First-principles data

Task: estimate the DFT (PBEsol) result for orthorhombic Bi2PtCs2 [Cmcm, no. 63].
Answer: V/N 40 Å^3/atom

Q: What does optPBE-vdW give for monoclinic Hf2TeSH2Br2 [Pm, no. 6]?
A: The V/N is 20 Å^3/atom.

Q: What does r2SCAN+rVV10 give for trigonal Zn2CdMgTe4 [P3m1, no. 156]?
A: The V/N is 31 Å^3/atom.

Task: estimate the PET-MAD-S 1.6 (machine-learned potential) result for orthorhombic TaZnF6 [Immm, no. 71].
Answer: V/N 16 Å^3/atom

Task: estimate the hybrid DFT (HSE06) result for LiY3 [P63/mmc].
Answer: V/N 31 Å^3/atom

Task: estimate the rigid-ion Morse (force field) result for monoclinic SrZrO3 (strontium zirconate) [C2/c, no. 15].
Answer: V/N 16 Å^3/atom
In the lab, SrZrO3 (Pnma) shows a volume of 13.79 Å³/atom (diffraction).

Q: What does DFT (PBEsol) give for Cu2ZrS3 [Cm]?
A: The V/N is 17 Å^3/atom.

Q: What does DFT (r2SCAN) give for YFe4Sn6 [I-42m]?
A: The V/N is 21 Å^3/atom.

Q: What does PET-OMat-S (machine-learned potential) give for FeRu3Zn12 [Amm2]?
A: The V/N is 14 Å^3/atom.

Q: What does PET-OMat-S (machine-learned potential) give for cubic ReRbKBr6 [F-43m, no. 216] (remark: not the ground state)?
A: The V/N is 34 Å^3/atom.

Q: What does DFT (r2SCAN) give for tetragonal Ga2IrTi5 [I4/mmm, no. 139]?
A: The V/N is 15 Å^3/atom.

Task: estimate the DFT (r2SCAN) result for TaMoO4 [Cmmm].
Answer: V/N 11 Å^3/atom

Task: estimate the DFT (PBEsol) result for monoclinic Ni5Ir2Mn2 [C2/m, no. 12].
Answer: V/N 12 Å^3/atom

Task: estimate the WC result for trigonal MgBaO2 [P3121, no. 152].
Answer: V/N 17 Å^3/atom

Q: What does PET-OMat-S (machine-learned potential) give for tetragonal Ga3AgPt4La2 [P-4m2, no. 115]?
A: The V/N is 20 Å^3/atom.

Task: estimate the HISS result for cubic GaSe (gallium selenide) [Fm-3m, no. 225].
Answer: V/N 20 Å^3/atom
When GaSe (P63/mmc) is measured, the volume is 24.13 Å³/atom (diffraction).

Task: estimate the r2SCAN+D3(BJ)-ATM result for tetragonal InAgLa4 [P4/mmm, no. 123].
Answer: V/N 31 Å^3/atom

Task: estimate the DFT (PBEsol) result for tetragonal Ru6NbTa [P4/mmm, no. 123].
Answer: V/N 14 Å^3/atom

Q: What does DFT (PBEsol) give for BaAg2Zn2 [Fmmm]?
A: The V/N is 22 Å^3/atom.

Task: estimate the DFT (r2SCAN) result for rhombohedral HgNaF3 [R3c, no. 161].
Answer: V/N 15 Å^3/atom

Q: What does MACE-MPA-0 (machine-learned potential) give for orthorhombic Cu2PdAg5Fe [Fmm2, no. 42]?
A: The V/N is 16 Å^3/atom.

Q: What does r2SCAN+D3(BJ) give for rhombohedral Hf4Te3SeH4I4 [R3m, no. 160]?
A: The V/N is 22 Å^3/atom.

Task: estimate the hybrid DFT (HSE06) result for monoclinic Bi2RuNaO6 [P21/c, no. 14] (remark: not the ground state).
Answer: V/N 14 Å^3/atom

Task: estimate the PET-OMat-S (machine-learned potential) result for orthorhombic Y4BS3 [Cmmm, no. 65].
Answer: V/N 21 Å^3/atom

Task: estimate the EAM (force field) result for rhombohedral Cu4Ag3 [R-3m, no. 166].
Answer: V/N 14 Å^3/atom

Task: estimate the SevenNet-l3i5 (machine-learned potential) result for KAlS2 [C2/c].
Answer: V/N 28 Å^3/atom

Task: estimate the PET-OMat-S+D3(BJ) (machine-learned potential) result for trigonal ScSiTe3 [P-31m, no. 162].
Answer: V/N 29 Å^3/atom

Q: What does HSE06+D3 give for rhombohedral SbSeCl [R-3m, no. 166]?
A: The V/N is 29 Å^3/atom.

Task: estimate the EAM (force field) result for orthorhombic Ni6Pt2Co3Fe [Immm, no. 71].
Answer: V/N 11 Å^3/atom

Q: What does MACE-MPA-0 (machine-learned potential) give for monoclinic Mg2Ge2S3Te3 [Cm, no. 8] (remark: doubtful: it relaxed to a cell whose proportions differ from the given one's by over 8%)?
A: The V/N is 26 Å^3/atom.

Task: estimate the DFT (PBEsol) result for tetragonal Ga5AgMg4 [P4/mmm, no. 123].
Answer: V/N 18 Å^3/atom

Task: estimate the hybrid DFT (HSE06) result for In2Al8N8SbAs [P-4].
Answer: V/N 14 Å^3/atom